| crystal | symmetry | case | theory | result | experimental value |
|---|---|---|---|---|---|
| NaLiAg2HfS4 | No. 111 | -1% biaxial strain in the (001) plane | evGW0@r²SCAN | calculated lowest direct bandgap 3.951 eV | - |
| MgZrN2 | No. 141 | -2% biaxial strain in the (001) plane | revM11 | calculated lowest direct bandgap 6.801 eV | - |
| SrSe | No. 160 | - | DD-r²SCANH | calculated lowest direct bandgap 4.127 eV | SrSe (Fm-3m): smallest direct gap = 4.47 eV (single crystal, optical spectra) |
| chalcopyrite ZnSnAs2 | No. 122 | +1% biaxial strain in the (001) plane | HSE12s | calculated lowest direct bandgap 0.729 eV; strain energy 1.350 meV/atom; mean in-plane stress (negative in compression) 0.930 GPa | unstrained ZnSnAs2 (I-42d): band gap = 0.73 eV |